Simulation summary

Task: estimate the r²SCAN+rVV10 result for KLiCdS2 (P2/c, monoclinic).
Answer: calculated band gap 2.48 eV

Task: estimate the DD-RSH-CAM result for CaAlGa3O7 (P1).
Answer: calculated band gap 6.96 eV

Task: estimate the PBEsol+DMFT result for Ti2CN (Pnnm, orthorhombic).
Answer: calculated band gap 0.00 eV

Task: estimate the r2SCAN result for ScIrSi3 (I4mm) (on the lattice of YIrSi3).
Answer: calculated band gap 0.00 eV

Task: estimate the PBEsol+DMFT result for CuBSe2 (C2/m).
Answer: calculated band gap 0.00 eV

Q: What does LDA give for Mg2ZnO3 (Cmc21, orthorhombic)?
A: The calculated band gap is 2.60 eV.

Task: estimate the DSH result for Cs5AgI4 (I4/mmm, tetragonal).
Answer: calculated band gap 2.93 eV

Task: estimate the HSE12+SOC result for CaZn2Ga3 (P6/mmm).
Answer: calculated band gap 0.00 eV

Q: What does rVV10 give for Tl3InF4 (I4mm, tetragonal)?
A: The calculated band gap is 1.99 eV.

Task: estimate the mTASK result for MgZnSn2As4 (I-4, tetragonal).
Answer: calculated band gap 1.25 eV

Q: What does HISS give for Ge2PtSe2S4 (Cm)?
A: The calculated band gap is 1.41 eV.

Task: estimate the HSE06 result for La2Sc3P4As (Imm2, orthorhombic) ((010) plane strained biaxially by +2.4%).
Answer: calculated band gap 0.00 eV

Task: estimate the HSE06 result for CsCl-type potassium hydride (Pm-3m, cubic) (ε_biax = +2.4% in the (001) plane, all other strains zero).
Answer: calculated band gap 3.07 eV

Q: What does r²SCAN+SOC give for tantalum digermanide (P4/nmm, tetragonal)?
A: The calculated band gap is 0.00 eV.
Measurements on TaGe2 (phase not stated) find a band gap of 0 eV (metallic, no gap).

Task: estimate the TPSSh result for InAl5Sb6 (P3m1, trigonal).
Answer: calculated band gap 1.24 eV

Q: What does ωB97X give for CdI2-type silicon disulfide (P-3m1, trigonal) (uniaxial ε_[11-20] = +1%, ε_⊥ = 0)?
A: The calculated band gap is 6.80 eV.

Q: What does PBEsol give for YTaN2 (P63/mmc, hexagonal) (fixed ScTaN2 cell)?
A: The calculated band gap is 0.00 eV.

Q: What does HSE06 give for cubic titanium(IV) sulfide (Fd-3m, cubic)?
A: The calculated band gap is 0.00 eV.
In experiments on TiS2 (CdI2 type, P-3m1), the band gap is 0.3 eV (single crystal).

Q: What does AK13 give for Rb2AuAs (Cmcm, orthorhombic)?
A: The calculated band gap is 2.04 eV.

Task: estimate the HSEsol result for NiSnF6 (R-3, rhombohedral).
Answer: calculated band gap 5.22 eV

Task: estimate the LDA result for CdGe2 (R-3m, rhombohedral).
Answer: calculated band gap 0.00 eV

Q: What does HSE06 give for Ga5PAs4 (I-4m2, tetragonal)?
A: The calculated band gap is 1.62 eV.
When GaP0.2As0.8 (alloy, F-43m) is measured, the band gap is 1.67 eV (polycrystal, 1e+17 carriers per cm³, 300 K, direct, electroreflectance).

Task: estimate the HSE06 result for LiCa2NSe (P4/mmm, tetragonal).
Answer: calculated band gap 1.86 eV

Task: estimate the rMS-RPBEl result for Ir2PtNi (I-4m2, tetragonal) (ε_biax = +1.5% in the (001) plane, all other strains zero).
Answer: calculated band gap 0.00 eV

Q: What does HISS give for MgCd4Se2Te3 (R3m)?
A: The calculated band gap is 1.53 eV.

Task: estimate the MN15-L result for hexagonal zinc telluride (P63mc, hexagonal) (uniaxial [0001] strain of +3%).
Answer: calculated band gap 1.72 eV
Measurements on ZnTe (P63mc) find a band gap of 2.3 eV (nanostructure, micro-photoluminescence of single nanowires at room temperature).

Q: What does SCAN0 give for Mg2Cd3S5 (R-3m, rhombohedral) ((10-10) plane strained biaxially by +1%)?
A: The calculated band gap is 2.95 eV.

Q: What does r²SCAN+D4 give for Hg3SSeTe (Cm) (on the lattice of Cd3SSeTe)?
A: The calculated band gap is 0.00 eV.

Q: What does optB88-vdW give for La2Zn2Al4SiGe (Amm2)?
A: The calculated band gap is 0.00 eV.

Task: estimate the HSE06 result for Mg2ZnCu2O5 (Imm2, orthorhombic) (fixed Mg2ZnCd2O5 cell) (remark: doubtful).
Answer: calculated band gap 1.87 eV

Task: estimate the r²SCANh result for Na3BiS4 (I-43m, cubic) (fixed Na3SbS4 cell).
Answer: calculated band gap 1.79 eV

Q: What does WC give for Sr2WAlO6 (Fm-3m, cubic)?
A: The calculated band gap is 0.00 eV.